DFT results

formula & symmetry & case & method & remark & result & observed \\
\hline
AgCuFe2Te4 & Pm, No. 6 & - & r²SCAN & - & density 5.92 g/cc; E_compound − E_competing phases 64 meV atom⁻¹; atomization energy per atom 3.21 eV atom⁻¹ & - \\
gittinsite (CaZrSi2O7) & - & - & GGA-PBE & - & E_f -3.07 eV atom⁻¹ & - \\
CoFeVO5 & P-1, No. 2 & - & r2SCAN+U & - & density 4.53 g/cc; E_compound − E_competing phases 9 meV atom⁻¹ & - \\
NaV2F6 & P312, No. 149 & - & PBE+U & - & calculated minimum direct energy gap 0.73 eV & - \\
Fe3NiAs4 & P21/m, No. 11 & - & r²SCAN & - & maximum local magnetic moment 2.17 Bohr magnetons; net magnetization 0.00 T; absolute DOS spin polarization at EF 0.0 %; energetic preference for ferromagnetism over the lowest-lying alternative ordering -130 meV per magnetic atom & - \\
CaAuSn & Pnma, No. 62 & - & r²SCAN & - & density 8.24 g/cc; E_compound − E_competing phases 7 meV atom⁻¹; atomization energy per atom 3.72 eV atom⁻¹; DOS(EF) 0.38 per eV per atom & - \\
potassium tetrafluoromanganate(III) (KMnF4) & Cmc21, No. 36 & - & r2SCAN+U & - & net spin moment 0.00 Bohr magnetons per atom & - \\
Zr3Ti3B2S4 & P3m1, No. 156 & - & r²SCAN & - & net spin moment 0.00 Bohr magnetons per atom & - \\
CoSi2O5 & Cccm, No. 66 & - & r2SCAN+U & the magnetic order is undecided & net spin moment 0.38 Bohr magnetons per atom & - \\
filled skutterudite LaOs4Sb12 & - & - & r²SCAN & - & net spin moment 0.00 Bohr magnetons per atom & - \\
BaPa2O6 & P63/mcm & - & r²SCAN & - & mean atomic volume 18.9 Å^3/atom & - \\
LaCuO2 & Pa-3, No. 205 & - & GGA-PBE & - & density 6.42 g/cc; E_compound − E_competing phases 167 meV atom⁻¹; atomization energy per atom 5.65 eV atom⁻¹ & - \\
iron chromium sulfide (FeCr2S4) & C2/m, No. 12 & - & r2SCAN+rVV10 & - & density 4.17 g/cc; E_compound − E_competing phases 21 meV atom⁻¹; atomization energy per atom 4.45 eV atom⁻¹ & FeCr2S4 (daubréelite, Fd-3m): density = 3.866 g/cm³ (X-ray density) \\
Sr2NiSiO5 & P4/mmm, No. 123 & - & r²SCAN & - & calculated bandgap 0.33 eV & - \\
ZnMnO3 & R3c, No. 161 & - & r²SCAN & - & net spin moment 0.00 Bohr magnetons per atom & - \\
Pt5Si2 & I4/mmm, No. 139 & - & r²SCAN & - & net spin moment 0.00 Bohr magnetons per atom & - \\
Ni2SiP & P212121, No. 19 & - & GGA-PBE & - & E_f -0.41 eV atom⁻¹ & - \\
PtPb2 & Pa-3, No. 205 & - & r²SCAN & - & elastic shear modulus 11 GPa; Young's modulus of elasticity 33 GPa & - \\
KSc2F7 & Cmmm, No. 65 & - & r²SCAN & - & density 3.12 g/cc; E_compound − E_competing phases -25 meV atom⁻¹; atomization energy per atom 5.57 eV atom⁻¹ & - \\
Ti4Mo2HgSb & Pmmm, No. 47 & - & r²SCAN & - & mean atomic volume 17.0 Å^3/atom & - \\
Cs3NiO2(O2)2 & P-1, No. 2 & - & r2SCAN+U & - & density 4.00 g/cc & - \\
Ca2RuO3I & Cmcm, No. 63 & u: 4.8, double counting: following, kelvin: 600 & PBEsol+DMFT at 600 K with U = 4.8 eV, paramagnetic & - & PM-state E_gap (DMFT) 0.4 eV; largest screened local moment along one axis from paramagnetic DMFT 0.9 Bohr magnetons; largest DMFT instantaneous local moment m_inst along the spin quantisation axis 1.41 Bohr magnetons & - \\
Na2FeCuAs2 & Ibam, No. 72 & - & r2SCAN+rVV10 & - & transport spin polarization for the optimal current direction 0.0 %; max. AM spin splitting 0.00 eV; mean altermagnetic band splitting 0.000 eV & - \\
LiCuGe & P-4m2, No. 115 & - & r²SCAN & - & mean atomic volume 14.0 Å^3/atom & - \\
SrMgVN3 & P21 & - & r²SCAN & - & E_f -1.23 eV atom⁻¹ & - \\
KIOF4 & P1 & - & r²SCAN & - & net spin moment 0.00 Bohr magnetons per atom & - \\
KAl2Ge2 & Pnma & - & r²SCAN & - & mean atomic volume 23.6 Å^3/atom & - \\
Rb2PtTe2 & Immm, No. 71 & - & r²SCAN & - & E_f -0.97 eV atom⁻¹ & - \\
NbSbO4 & Cc, No. 9 & - & r²SCAN & - & mean atomic volume 13.7 Å^3/atom & NbSbO4 (Pna21): volume = 13.47 Å³/atom (diffraction) \\
CsNaZrO3 & Cmcm, No. 63 & - & r2SCAN+rVV10 & - & mean atomic volume 17.2 Å^3/atom & - \\
HfNiBe & P4/nmm, No. 129 & - & r²SCAN & - & calculated bandgap 0.00 eV & - \\
ScIrGa & P-62m, No. 189 & - & r²SCAN & - & E_f -0.92 eV atom⁻¹ & - \\